First-principles data

1. Te [Pm-3m, no. 221], started as R-3m: PBE+D3(BJ) volume per atom 31.0 Å³/atom; vs measured: Te (P3121): volume 33.94 Å³/atom (diffraction)
2. NbTaN [P3m1, no. 156], -1% uniaxial strain along [0001]: PBEsol volume per atom 13.3 Å³/atom
3. Ta2AgLiO6 [R3, no. 146]: SevenNet-0+D3(BJ) (machine-learned potential) volume per atom 11.6 Å³/atom
4. CoPd [P3m1, no. 156]: PET-OMat-S (machine-learned potential) volume per atom 13.3 Å³/atom